Simulation summary

Ni2PdF6 [P-31m] / r2SCAN+rVV10 / elastic shear modulus: 36 GPa / Young's modulus: 97 GPa
CaMnTc2O6 [Pmn21] / r2SCAN+U / formation enthalpy: -2.18 eV atom⁻¹
Cs3AgI4 [P-421c] / DFT (PBE) / formation enthalpy: -1.21 eV atom⁻¹
NbRh2Zn [I4/mmm] / r2SCAN meta-GGA / density ρ: 10.37 g/cm³ / signed distance to the hull of all other phases (positive above): -50 meV atom⁻¹ / E_coh: 5.27 eV atom⁻¹ / DOS at the Fermi level: 0.34 per eV per atom
Na2Mn3Cl8 [C2/m] / r2SCAN meta-GGA / average volume per atom: 24.5 Å³ per atom [expt.: Na2Mn3Cl8 (R-3m): volume = 24.19 Å³/atom (diffraction)]
Li5CrCl8 [Cmmm] / r2SCAN meta-GGA (remark: the magnetic order is undecided) / net magnetic moment μ: 0.21 Bohr magnetons per atom
Cs2RhF5 [P4/mmm] / HSE06 hybrid DFT / theoretical band gap: 2.56 eV
BaMg2Bi2 [P-3m1] / r2SCAN+rVV10 / net magnetic moment μ: 0.00 Bohr magnetons per atom
ZnMnF4 [I41md] / r2SCAN meta-GGA / largest altermagnetic band splitting: 0.20 eV / mean altermagnetic band splitting: 0.053 eV / energy of the lowest non-altermagnetic order relative to the lowest altermagnetic order: 6.9 meV per magnetic atom
NaRuF6 [R-3] / r2SCAN meta-GGA / maximum atomic magnetic moment μ_max: 1.63 Bohr magnetons / volume magnetization μ_0M: 0.00 T / energy of the lowest non-ferromagnetic order relative to the ferromagnetic state: -1 meV per magnetic atom
NbSe2F2 [C2/m] / vdW-DF-cx / average volume per atom: 20.0 Å³ per atom
RaN6 [P-1] / r2SCAN meta-GGA / formation enthalpy: -0.18 eV atom⁻¹